First-principles data

| compound | space group | case | functional | result | expt. |
|---|---|---|---|---|---|
| LaCu2Bi2S2O4 | C2/m | B substituting for S, 1 in 8 | r²SCAN+D3(BJ) | lattice constant a 5.537 Å; lattice constant b 5.537 Å; lattice constant c 12.07 Å; mean distance from the doped site to its 4 nearest neighbours 1.965 Å; change in volume per atom -0.696 % | - |
| AlHSiSr | P3m1, No. 156 | - | HSE06 | lattice constant a 4.213 Å; lattice constant c 4.951 Å; density 3.135 g/cm³; mean distance to the nearest neighbour 2.113 Å; shortest distance between two atoms 1.742 Å | a = 4.214, c = 4.952 Å (powder) |